First-principles data

- cubic potassium hexafluoromanganate(IV): PBE0 maximum spin magnetic moment on a single atom 2.877 μB
- rhombohedral SnBi2CaO6 (space group R-3), +0.75% biaxial strain in the (0001) plane: MACE-MPA-0+D3(BJ) (machine-learned potential) total energy per atom referenced to zero strain 1.185 meV atom⁻¹, average in-plane stress (σ_xx + σ_yy)/2 (tensile > 0) 1.643 GPa
- trigonal GeSi11 (space group P3m1): DFT (PBE) computed band gap 0.55 eV
- trigonal GeSi5 (space group P3m1): PBE0 computed minimum direct band gap 2.784 eV
- T′-phase neodymium cuprate, -1% biaxial strain in the (001) plane: DFT (PBE) volume 13.2 Å³/atom; vs lab value: unstrained Nd2CuO4 (I4/mmm): volume 13.45 Å³/atom (20 K, diffraction)
- Ti2TaWRu4 (space group P4/mmm): DFT (PBE) ΔH_f -0.35 eV/atom
- rhombohedral Li9P2N (space group R-3m), -1.5% biaxial strain in the (10-10) plane: GLLB-SC (remark: doubtful) conduction-band effective mass 0.43 m_0
- SiGe3O8 (space group C2): DFT (r2SCAN) directionally averaged hole effective mass (harmonic mean) 2.696 m_0
- L11 PtPd (space group R-3m), -3% biaxial strain in the (0001) plane, other dimensions held: DFT (PBEsol) minimum optical phonon frequency ω_min at the Γ point (imaginary modes negative) 108.0 cm^-1
- BeAl (space group P-6m2), at 8 GPa: DFT (LDA) electronic DOS in a window of about ±0.2 eV centered on the Fermi energy 0.389 states/eV per atom, avg. Fermi velocity v_F 11.31 10⁵ m/s
- trigonal Mo2Se3Te (space group P-3m1): HSE06@PBE computed band gap 0.83 eV; vs lab value: Mo2Se3Te (alloy, P63/mmc): optical gap 1.42 eV (1 layer, photoluminescence peak)
- In2Al2As3Sb (space group R3m): SevenNet-0 (machine-learned potential) ΔH_f -0.28 eV/atom